Formula  Symmetry  System  Theory  Enthalpy of formation [eV/atom]  lab value
ScAl3 (scandium trialuminide)  R-3m, rhombohedral  -  r2SCAN  -0.5  ScAl3 (L12 ordered cubic, Pm-3m): formation enthalpy = -174 kJ/mol (300 K)
CuAs2O6  C2/m  -  HSE06  -1.1  -
Eu2 Mg1 Zn1  P4/mmm, tetragonal  -  r²SCAN+rVV10  -0.2  -
Pd3As  I-4  -  r2SCAN  -0.4  -
Ag7 B8 In1 O32 Zn16  I-42m, tetragonal  -  r²SCANh  -1.7  -
Li2VSiO5 (lithium vanadyl silicate)  P4/nmm, tetragonal  -  HSE06  -2.7  -
Ca2 O6 Te1 Zn1  P2_1/c, monoclinic  -  r2SCAN  -2.3  -
Ga3 La2 Pd1  Cm, monoclinic  -  r2SCAN  -0.8  -
Er1 Li1 O2  P2_1/c, monoclinic  -  r2SCAN  -3.2  -
δ3-molybdenum mononitride  -  -  r²SCAN+rVV10  -0.6  MoN (phase not stated): formation enthalpy = -17 kcal/mol, or -0.369 eV/atom
C1 Ti6  P-31c, trigonal  spin-unpolarized  r2SCAN  -0.3  -
MgTlAs  P21/m  no spin  optB86b-vdW  -0.4  -
Al2 Ir1 Mn1  P4/mmm, tetragonal  -  r2SCAN  -0.7  -
eta-Ti4Ni2O  -  -  r2SCAN  -1.2  -
Li2GeF6  P321  -  r2SCAN  -3.0  -
In31ZrN32  Pm-3m  -  r2SCAN  0.0  -
Al2 Ca4 O11 Si2  C2, monoclinic  -  PBE0  -3.1  -
beta-zinc diphosphide  -  -  r²SCAN+rVV10  -0.3  ZnP2 (phase not stated): formation enthalpy = -101.7 kJ/mol (298 K)
TiMo  Cmmm  -  r2SCAN  -0.1  -
Lu3 Th1  P6_3/mmc, hexagonal  -  r2SCAN  0.0  -
Bi1 Sc4 Se3  Pmmm, orthorhombic  -  r2SCAN  -1.5  -
Pb1 Sb4 Te7  P-3m1, trigonal  -  optB86b-vdW  -0.2  -
B1 N1 Nb2  Cmcm, orthorhombic  -  r2SCAN  -1.1  -
Cd1 O5 Zn4  Cmc2_1, orthorhombic  -  r2SCAN  -1.5  -